DFT results

monoclinic Rb4SnSi2Te6 in C2
functional: at 0 K, r2SCAN
maximum rij^S: 7.83 pm/V
clamped Pockels figure of merit n³r maximised over direction: 129.0 pm/V
maximum clamped n³r/ε (ε along the applied field): 7.58 pm/V

LiTaRu2 in Fm-3m
functional: anisotropic Eliashberg theory in PBEsol
superconducting transition temperature from anisotropic Eliashberg theory: 1.6 K

orthorhombic NaTiON in Pbcm
functional: HSE
calculated minimum vertical gap between the valence and conduction bands: 0.95 eV

tetragonal Na2BaTi2N4 in I41/acd
functional: r²SCAN
calculated density: 3.97 g/cm³
cohesive energy per atom: 4.77 eV per atom

tetragonal SrLaO2 in P4/nmm
functional: r²SCAN
atomic volume: 17.1 Å³ per atom

YCl3 in C2/m
functional: r2SCAN+rVV10
atomic volume: 30.0 Å³ per atom
measured: volume 31.05 Å³/atom (diffraction)

orthorhombic WTc3AlB4 in Imm2
functional: a learned potential, which relaxed it where DFT didn't
average atomic volume at the MLIP-relaxed geometry: 10.74 Å³ per atom
formation energy E_f from a purely MLIP-based relaxation: -0.234 eV per atom
energy above the hull after geometry optimization with a machine-learning force field alone: 189 meV atom⁻¹

monoclinic Si2OBr2 in C2/m
functional: r2SCAN+D4
atomic volume: 26.9 Å³ per atom

rhombohedral In2Se3 in R3m
functional: r²SCAN
calculated bandgap energy: 0.98 eV
measured: band gap 1.25 eV (alpha (3R), rhombohedral layered, 300 K, scanning tunnelling spectroscopy)

cubic Zr4C3N in Pm-3m
functional: GGA-PBEsol
line resistivity at 8 nm linewidth and 300 K (square cross-section): 29.8 uOhm cm

cubic Ti2RuIr in Fm-3m
functional: anisotropic Eliashberg theory in PBEsol
superconducting transition temperature from anisotropic Eliashberg theory: 14.7 K

monoclinic K2W4O13 in C2
functional: r²SCAN
calculated density: 5.78 g/cm³
ΔE vs. competing phases: 14 meV atom⁻¹
cohesive energy per atom: 6.07 eV per atom

orthorhombic Sr3Au2O6 in Pmmm
functional: r²SCAN
atomic volume: 15.8 Å³ per atom

monoclinic Ra3Ga3NbSi2O14 in C2
functional: r2SCAN, of the electrons alone, at long wavelengths
optical refractive index: 1.856
birefringence: 0.054

rhombohedral YGaS2 in R3m
functional: G0W0@r2SCAN
calculated difference between the direct and fundamental G0W0 band gaps without excitonic effects: 1.01 eV

tetragonal NaPd2In in I4/mmm
functional: GGA-PBEsol
electron-phonon resistivity at 300 K along the direction of highest conductivity: 2.77 uOhm cm
ratio of the resistivity along the least conductive direction to that along the most conductive: 2.35
line resistivity at 8 nm linewidth and 300 K (square cross-section): 11.0 uOhm cm